DFT results

| Formula | Space group | Theory | Result | experiment |
|---|---|---|---|---|
| beta-PdZn | P4/mmm | DFT (r2SCAN) | resistivity at 300 K with current parallel to a 5.0 micro-ohm cm; resistivity parallel to c at 300 K 2.7 micro-ohm cm | - |
| Mn₃B₄ | Immm | DFT (PBEsol) | resistivity at 300 K with current parallel to a 28 micro-ohm cm; 300 K resistivity in the b direction 34 micro-ohm cm; resistivity parallel to c at 300 K 41 micro-ohm cm | resistivity = 62 μΩ cm (293 K) |
| YRh₂Si | P6₃/mmc | DFT (r2SCAN) | resistivity at 300 K with current parallel to a 100 micro-ohm cm; resistivity parallel to c at 300 K 16 micro-ohm cm | - |
| Mn₄CoAl₅ | P4/mmm | DFT (PBEsol) | resistivity at 300 K with current parallel to a 17 micro-ohm cm; resistivity parallel to c at 300 K 26 micro-ohm cm | - |
| HfRh₃Zn₂ | P3̄m1 | PBEsol + spin-orbit coupling | resistivity at 300 K with current parallel to a 10 micro-ohm cm; resistivity parallel to c at 300 K 14 micro-ohm cm | - |
| CrAu₄ | I4/m | DFT (PBEsol) | resistivity at 300 K with current parallel to a 10 micro-ohm cm; resistivity parallel to c at 300 K 5.6 micro-ohm cm | - |
| BaPdPtSb2 | I4/mmm | DFT (r2SCAN) | resistivity at 300 K with current parallel to a 29 micro-ohm cm; resistivity parallel to c at 300 K 73 micro-ohm cm | - |
| Nb2W3Mo2 | R-3m | DFT (r2SCAN) | resistivity at 300 K with current parallel to a 5.2 micro-ohm cm; resistivity parallel to c at 300 K 6.2 micro-ohm cm | - |
| D019 TiAl₃ | - | DFT (r2SCAN) | resistivity at 300 K with current parallel to a 25 micro-ohm cm; resistivity parallel to c at 300 K 20 micro-ohm cm | TiAl3 (phase not stated): resistivity = 16.5 μΩ cm (fused sample) |
| Mn₂Fe₃Ga₃ | Pmmm | DFT (PBEsol) | resistivity at 300 K with current parallel to a 27 micro-ohm cm; 300 K resistivity in the b direction 26 micro-ohm cm; resistivity parallel to c at 300 K 69 micro-ohm cm | - |
| HoCuGe | P6₃mc | DFT (r2SCAN) | resistivity at 300 K with current parallel to a 27 micro-ohm cm; resistivity parallel to c at 300 K 87 micro-ohm cm | - |
| BaPd₂In₃ | Cmcm | DFT (r2SCAN) | resistivity at 300 K with current parallel to a 39 micro-ohm cm; 300 K resistivity in the b direction 40 micro-ohm cm; resistivity parallel to c at 300 K 48 micro-ohm cm | - |
| BaZnSn | P63/mmc | DFT (r2SCAN) | resistivity at 300 K with current parallel to a 58 micro-ohm cm; resistivity parallel to c at 300 K 200 micro-ohm cm | - |
| CaSn | Cmcm | PBEsol + spin-orbit coupling | resistivity at 300 K with current parallel to a 38 micro-ohm cm; 300 K resistivity in the b direction 64 micro-ohm cm; resistivity parallel to c at 300 K 32 micro-ohm cm | - |
| Sc₂Ni₃Si | P6₃/mmc | DFT (r2SCAN) | resistivity at 300 K with current parallel to a 40 micro-ohm cm; resistivity parallel to c at 300 K 14 micro-ohm cm | - |
| Hf₃Ge₂ | P4/mbm | PBEsol + spin-orbit coupling | resistivity at 300 K with current parallel to a 46 micro-ohm cm; resistivity parallel to c at 300 K 34 micro-ohm cm | resistivity = 110 μΩ cm (polycrystal, 293 K, four-probe) |